Calculated properties

crystal; space group; system; method; remark; result; experimental value
In2H2O2SeS; Pm; -; DFT-HSE06; -; computed minimum direct band gap 1.961 eV; -
ordered Mg₀.₂₅Zn₀.₇₅Te; P4̄3m; (110) biaxial strain, ε_∥ = +3%, ε_⊥ = 0; DFT-r2SCAN; -; computed minimum direct band gap 1.533 eV; unstrained Mg0.25Zn0.75Te (alloy, F-43m): band gap 2.4 eV (UV-vis-NIR transmittance)
Sc2NiAl; P4/mmm; -; DFT-r2SCAN; -; lowest optical phonon frequency at Γ (imaginary shown as negative) 114.8 cm-1; -
Zn₂Be₂STe₃; Pmm2; -; DFT-HSE06; -; lowest optical phonon frequency at Γ (imaginary shown as negative) 50.85 cm-1; -
CaWO4; P2/c; +0.8% biaxial strain in the (100) plane; DFT-r2SCAN; -; "distance from oxygen to the furthest atom in its first coordination sphere 2.382 Å; lattice strain perpendicular to the (100) planes -0.594 %"; -
La₂CaBaO₅; Immm; -; DFT-r2SCAN; -; "lowest optical phonon frequency at Γ (imaginary shown as negative) -146.5 cm-1; relative permittivity ε_r (electronic contribution, averaged over directions) 4.176; orientationally averaged refractive index in the long-wavelength limit 2.044"; -
GaY₂Ge; Amm2; -; PBEsol+SOC; -; "DOS near E_F (about ±0.2 eV) 0.665 states/eV per atom; ⟨v_F⟩ 3.380 10⁵ m/s"; -
Al₃Ta₂; C2/m; -; MS-PBEl; -; formation enthalpy -0.2 eV per atom; Al3Ta2 (phase not stated): formation enthalpy -94.6 kJ/mol (298 K, Knudsen effusion mass spectrometry)
TiAsSe; C2/m; -; DFT (LDA); -; average volume per atom 17 Å^3/atom; -
CrTe2; Pa-3; -; DFT-PBEsol; -; net magnetic moment μ 0.8 Bohr magnetons per atom; CrTe2 (P-3m1): saturation moment per atom 0.5667 μB
In; Cmcm; -; MS2; -; DOS near E_F (about ±0.2 eV) 0.464 states/eV per atom; -
CuLaSi; P6₃/mmc; lattice fixed to that of LaZnSi; DFT-PBEsol; -; DOS near E_F (about ±0.2 eV) 0.781 states/eV per atom; -
SrZn3In; I4mm; -; DFT-PBEsol; -; DOS near E_F (about ±0.2 eV) 0.450 states/eV per atom; -
RhMo₂Nb; Ama2; -; DFT-PBEsol; -; lowest optical phonon frequency at Γ (imaginary shown as negative) 46.57 cm-1; -
Cd2HgZnTe4; P3m1; -; PET-OMAD-S (machine-learned potential); -; lowest optical phonon frequency at Γ (imaginary shown as negative) 19.04 cm-1; -
V₂RbCsN₄; F4̄3m; -; PET-MAD-S 1.6 (machine-learned potential); -; average volume per atom 18 Å^3/atom; -
monoclinic NbAlO₄; C2/m; (001) biaxial strain, ε_∥ = +2%, ε_⊥ = 0; DFT-PBEsol; -; computed minimum direct band gap 3.751 eV; -
GaInCu₂O₄; P6̄m2; -; DFT-r2SCAN; -; "lowest optical phonon frequency at Γ (imaginary shown as negative) 27.05 cm-1; average lattice thermal conductivity at 300 K 11.69 W/(m K); 300 K lattice thermal conductivity (LTC) transverse to the c axis 9.019 W/(m K); c-axis lattice thermal conductivity at 300 K 17.04 W/(m K); average lattice thermal conductivity of the isotopically pure crystal at 300 K 11.84 W/(m K)"; -
Bi₄O₇; P1̄; (100)-plane biaxial strain: +3%; DFT-PBEsol; -; lowest optical phonon frequency at Γ (imaginary shown as negative) 42.09 cm-1; -
Ba₂SH₂; P3̄m1; P = 4.5 GPa; r²SCAN+D3(BJ); -; average volume per atom 23 Å^3/atom; -
Ge3Pb6C; R3m; -; DFT-r2SCAN; -; formation enthalpy 0.5 eV per atom; -
Cd₆SeTe₃S₂; C2; -; DFT-PBEsol; -; "crystallographic density D_x 6.934 g cm⁻³; mean NN distance 2.715 Å; unit cell dimension a 7.027 Å; unit-cell edge length b 12.41 Å; cell length c 7.045 Å; conventional unit-cell parameter β 110.6 °"; -
GaAl₃Mo₄Zr₄; Amm2; -; PET-OMAD-S (machine-learned potential); -; formation enthalpy -0.3 eV per atom; -
Zn2Cd3S3Te2; R3m; -; DFT-r2SCAN; doubtful: the gap is so narrow that the bands may be inverted; harmonic mean of the directional hole effective masses 0.293 m0; -
AuSi; Pnma; -; DFT-r2SCAN; -; DOS near E_F (about ±0.2 eV) 0.419 states/eV per atom; -
TiNa₂O₃; C2/c; -; SevenNet-l3i5 (machine-learned potential); -; formation enthalpy -2.5 eV per atom; TiNa2O3 (phase not stated): formation enthalpy -1591.2 kJ/mol (298 K)
InIr; Pm3̄m; -; optB88-vdW; -; computed band-gap energy 0.0 eV; -
RuCu3; Pmmm; on the lattice of RuIr3; HISS; -; "DOS near E_F (about ±0.2 eV) 0.464 states/eV per atom; ⟨v_F⟩ 5.272 10⁵ m/s"; -
Ga₃Au₃SSe₅; Cm; -; r²SCAN+D3(BJ); -; average volume per atom 24 Å^3/atom; -
NaRbO; R3̄m; -; DFT-PBEsol; doubtful: two programs disagree under PBEsol; c-axis lattice thermal conductivity at 300 K 0.165 W/(m K); -
ZrLi₂F₆; P3̄1m; -; DFT (LDA); -; computed minimum direct band gap 6.821 eV; -
Cd₂CaAs₂; P3̄m1; -; DFT-HSE06; -; computed band-gap energy 1.0 eV; -